* S3 Si1 Zn1 (R-3): rVV10 atomic volume 18.7 Å³/atom
* Mg1 O6 Sc2 Sn1 (R3): SevenNet-0 (machine-learned potential) atomic volume 11.8 Å³/atom
* Hf1 In1 Mg1 Zr1 (P2/m): PET-OMAD-S (machine-learned potential) atomic volume 20.9 Å³/atom
* ScIrGa2 (Cmcm), at 6 GPa: r2SCAN+SOC atomic volume 16.0 Å³/atom
* WH (P63/mmc): DFT-r2SCAN atomic volume 8.8 Å³/atom
* ε-dititanium nitride (P4_2/mnm): DFT (LDA) atomic volume 11.8 Å³/atom; vs observed: volume = 12.37 Å³/atom (diffraction)
* Ge1 Si7 (P-4m2), uniaxial [001] strain of -3%: Tersoff (force field) atomic volume 20.1 Å³/atom
* Ag1 S1 Sb1 (C2/m): revTPSS atomic volume 23.0 Å³/atom
* Zr2ZnC (R-3m): DFT-r2SCAN atomic volume 16.7 Å³/atom
* BiGaSb2S6 (R3m): HSE06+D3(BJ) atomic volume 22.1 Å³/atom
* Al3 As1 Sb2 (I-4m2): TPSS atomic volume 27.6 Å³/atom
* Bi2 Nb1 Ta1 (Pmm2): PET-MAD-S 1.6 (machine-learned potential) atomic volume 22.9 Å³/atom
* Hf1 Ir1 Mn1 Ti1 (P4mm): DFT-r2SCAN atomic volume 15.1 Å³/atom
* Co1 Ni1 Zr4 (I422): PET-OMat-S (machine-learned potential) atomic volume 18.4 Å³/atom
* AgLaRu2Ge2 (P4mm): rev-vdW-DF2 atomic volume 19.4 Å³/atom
* t-zirconia: WC atomic volume 11.0 Å³/atom; vs observed: volume = 11.16 Å³/atom (diffraction)
* Mg1 Y1 Zn4 (Immm): DFT-PBEsol atomic volume 18.1 Å³/atom
* Pd2Cd5Au (Cmmm): vdW-DF3-opt1 atomic volume 17.8 Å³/atom
* Al5 Co1 Cu1 (Cm): EAM (force field) atomic volume 15.2 Å³/atom
* Ag1 Pt1 Sb2 Yb2 (P-4m2): DFT-PBEsol atomic volume 23.9 Å³/atom
* Co3 Hf2 Ir1 (R-3m): HISS (remark: doubtful: the cells may be in different spin or electronic states, so their differences needn't come from the stated change) atomic volume 15.2 Å³/atom
* LiAu (lithium auride) (P4/nmm), superlattice, 4/4 stacking: PET-OMAD-S (machine-learned potential) atomic volume 17.1 Å³/atom
* Cr1 Nb7 (Cmmm): DFT-r2SCAN atomic volume 17.2 Å³/atom
* S5 Se1 Zn6 (P31m): DFT-r2SCAN atomic volume 20.1 Å³/atom
* W4S3Se5 (P3m1), -2.4% biaxial strain in the (0001) plane: GFN1-xTB (tight binding) (remark: doubtful: it relaxed to a cell whose proportions differ from the given one's by over 8%) atomic volume 17.3 Å³/atom
* Sc3SeS2 (Immm): DFT-PBEsol atomic volume 17.9 Å³/atom
* rock-salt cadmium sulfide, uniaxial [001] strain of +4.5%: DFT-r2SCAN atomic volume 20.7 Å³/atom; vs observed: unstrained CdS (F-43m): volume = 24.81 Å³/atom (diffraction)
* GaAl2Sb3 (Imm2): SCAN+rVV10 atomic volume 29.0 Å³/atom
* Mg5 S3 Se1 Te1 (Imm2): DFT (LDA) atomic volume 24.5 Å³/atom
* Al2 Ni1 Ti1 (P4/mmm): DFT-PBEsol atomic volume 13.8 Å³/atom
* At2 I1 (C2): r2SCAN+D3(BJ) atomic volume 46.5 Å³/atom
* S (sulfur) (Cmcm): DFT (LDA) (remark: doubtful: it relaxed to a cell whose proportions differ from the given one's by over 8%) atomic volume 20.7 Å³/atom; vs observed: S (Fddd): volume = 25.76 Å³/atom (298 K, diffraction)